Computed values

L21 MnCo₂Ge / PW91 / net magnetic moment: 1.25 μB per atom [expt.: saturation moment per atom 1.27 μB (magnetisation measurement)]
Ti2CGe MAX phase (space group P63/mmc), -2.25% uniaxial strain along [0001], other dimensions held / LAK / calculated band gap: 0.00 eV [expt.: unstrained Ti2CGe (P63/mmc): band gap 0 eV (a metal, no gap)]
KZnLuH6 (space group P3m1) / MACE-MPA-0 (machine-learned potential) / volume: 10.1 Å³ per atom
HfZr₄NbN₆ (hafnium zirconium niobium nitride) (space group Cm), +3% (001) biaxial strain, out-of-plane dimension fixed / optB86b-vdW / density of states within about 0.4 eV of the Fermi level: 0.381 states/eV per atom
ordered Zr₀.₅Ti₀.₅Si (space group P2/m) / optB86b-vdW / density of states within about 0.2 eV of the Fermi level: 0.516 states/eV per atom / mean Fermi velocity: 3.859 10⁵ m/s
ordered Al₀.₅In₀.₅P (space group P4/mmm) / SevenNet-l3i5 (machine-learned potential) / formation energy: -0.10 eV per atom
W₂MoO₉ (tungsten molybdenum oxide) (space group Cmmm) / PET-OMAD-S (machine-learned potential) / bulk modulus: 173 GPa
B2 NaI / HSE06@PBE / calculated band gap: 3.11 eV [expt.: NaI (Fm-3m): band gap 5.9 eV (300 K, Tl-activated scintillator)]